Computed values

Crystal & Space group & System & Functional & Remark & Result & observed \\
\hline
RuCoSi4 & P4/mmm, tetragonal & - & DFT (PBEsol) & - & cell parameter a 3.723 Å; lattice parameter c 5.862 Å; density ρ 5.565 g cm⁻³; average nearest-neighbor distance ⟨d_NN⟩ 2.316 Å & - \\
NaLiNb2O6 & R3 & at 3 GPa & PBE0@PBE & - & calculated E_gap 5.80 eV & - \\
α-PbO2-type SnO2 & Pbcn & +2% biaxial strain in the (010) plane, other dimensions held & DFT (PBEsol) & - & minimum optical phonon frequency ω_min at the Γ point (imaginary modes negative) 131.7 cm^-1 & - \\
Ga5P3As2 & R3m & -1% uniaxial strain along [0001] & CHGNet 0.3.0 (machine-learned potential) & - & volume 21.8 Å^3/atom & - \\
Nb3MoS7Se & P3m1, trigonal & +0.5% isotropic strain within the (0001) plane & DFT (LDA) & - & volume 18.5 Å^3/atom & - \\
Sc2CuS3Se & P-6m2, hexagonal & +1.5% [11-20] uniaxial strain & PBE+D3(BJ) & - & cell parameter a 3.741 Å; lattice parameter c 11.99 Å; density ρ 3.715 g cm⁻³; average nearest-neighbor distance ⟨d_NN⟩ 2.431 Å; shortest center-to-vertex distance in the S coordination polyhedron 2.172 Å; d_max from S to its first coordination shell 2.474 Å & - \\
CaTi2SnO6 & P4/mmm, tetragonal & - & DFT (PBEsol) & - & elastic stiffness coefficient c33 337.5 GPa; elastic stiffness coefficient c44 92.93 GPa & - \\
zinc-blende HgSe & F-43m & on the lattice of CdSe & DFT (PBEsol) & - & bulk modulus B 58 GPa & unstrained HgSe (zincblende, F-43m): bulk modulus 51.7 GPa \\
TiPt & Pm-3m, cubic & cell parameters taken from HfPt & DFT (PBE) & - & average nearest-neighbor distance ⟨d_NN⟩ 2.888 Å; mean distance between the titanium site and the 8 closest atoms 2.888 Å & - \\
ScTlSe2 & R-3m, rhombohedral & - & DFT (PBEsol) & - & volume 25.0 Å^3/atom & - \\
ordered Pd2Ge0.75Si0.25 & P-6m2, hexagonal & - & DFT (r2SCAN) & - & DOS within ~0.4 eV of E_F 0.423 states/eV per atom & - \\
CdZn2Te3 & I-4m2 & +4.5% shear strain between [001] and [110] & DFT (PBE) & - & minimum optical phonon frequency ω_min at the Γ point (imaginary modes negative) 39.89 cm^-1 & - \\
GaAlPSb & I-4m2, tetragonal & - & DFT (PBEsol) & - & calculated E_gap 0.31 eV & - \\
L12 Pt3Pb & - & - & EAM (force field) & without LO-TO splitting & highest phonon wavenumber at q = 0 (without LO–TO splitting) 132 cm^-1 & - \\
MnTiO4 & Cmmm, orthorhombic & +2.4% isotropic strain within the (100) plane & CHGNet 0.3.0 (machine-learned potential) & - & E_strain 12.56 meV/atom; avg. in-plane stress (+ = tension) 8.155 GPa & - \\
Co2P & Pnma, orthorhombic & -2.25% [001] uniaxial strain & DFT (PBEsol) & doubtful & DOS within ~0.4 eV of E_F 0.954 states/eV per atom & - \\
Ba4PbSn5O15 & P4/mmm, tetragonal & - & DFT (r2SCAN) & - & calculated minimum vertical band gap 2.220 eV & - \\
La2ScAlO6 & P21/c & - & MACE-MPA-0 (machine-learned potential) & without LO-TO splitting & highest phonon wavenumber at q = 0 (without LO–TO splitting) 663 cm^-1 & - \\
ThGa & Pm-3m, cubic & - & rVV10+SOC & - & volume 26.0 Å^3/atom & ThGa (Pnma): volume 25.58 Å³/atom (diffraction) \\
fcc Pd & - & - & GFN1-xTB (tight binding) & - & volume 15.8 Å^3/atom & volume 14.75 Å³/atom (diffraction) \\
paraelectric LiTaO3 & - & 12 GPa & DFT (r2SCAN) & - & harmonic average of the effective mass of holes over crystal directions 0.713 m₀ & - \\
MoSeTe & - & sheet, +1.5% uniaxial strain in its plane, at right angles to a shortest lattice vector & DFT (PBEsol) & - & effective mass of electrons 0.58 m₀ & - \\
Y2AlN3 & C2/m, monoclinic & - & DFT (r2SCAN) & - & volume 13.0 Å^3/atom & - \\
Ta5TiC6 & Pmmm & - & rev-vdW-DF2 & - & calculated E_gap 0.00 eV & - \\